{"compound": "Na3Ba3Sb2Bi", "space_group": "P-62m, hexagonal", "system": "under 3 GPa pressure", "method": "WC", "volume [Å³ per atom]": 31.9}
{"compound": "Cd2Zn2Se3Te", "space_group": "C2, monoclinic", "method": "Stillinger-Weber (force field)", "volume [Å³ per atom]": 26.6}
{"compound": "Hf3ZrS3Se5", "space_group": "Cm, monoclinic", "method": "rev-vdW-DF2", "volume [Å³ per atom]": 23.9}
{"compound": "Ti2MnFeIr2Al2", "space_group": "P-4m2, tetragonal", "method": "MS0", "volume [Å³ per atom]": 13.3}
{"compound": "tetragonal Cr2B", "system": "uniaxial strain ε = +2% along [001]", "method": "DFT-HSE06", "volume [Å³ per atom]": 9.1, "experimental value": "unstrained Cr2B (I4/mcm): volume = 9.67 Å³/atom (diffraction)"}
{"compound": "BaSr3Hf4O12", "space_group": "Amm2, orthorhombic", "method": "DFT-r2SCAN", "volume [Å³ per atom]": 13.8}
{"compound": "MgPd5Al2", "space_group": "I4/mmm, tetragonal", "method": "EAM (force field)", "remark": "doubtful: it relaxed to a cell whose proportions differ from the given one's by over 8%", "volume [Å³ per atom]": 15.7}
{"compound": "CO2", "space_group": "Pnma, orthorhombic", "system": "Pna2_1 starting structure", "method": "SCAN+rVV10", "volume [Å³ per atom]": 13.0, "experimental value": "CO2 (Pa-3): volume = 14.82 Å³/atom (150 K, diffraction)"}
{"compound": "CdZnTe2", "space_group": "Pna21", "method": "DFT-r2SCAN", "volume [Å³ per atom]": 31.7}
{"compound": "C2I4O2Pt2", "space_group": "C2/c, monoclinic", "method": "HSE06+D3", "volume [Å³ per atom]": 30.7}
{"compound": "Fe4Co5", "space_group": "I4/mmm, tetragonal", "method": "HSE12s", "volume [Å³ per atom]": 12.2}
{"compound": "YScAu2Si2", "space_group": "P3m1, trigonal", "system": "under 12 GPa pressure", "method": "DFT-r2SCAN", "volume [Å³ per atom]": 17.4}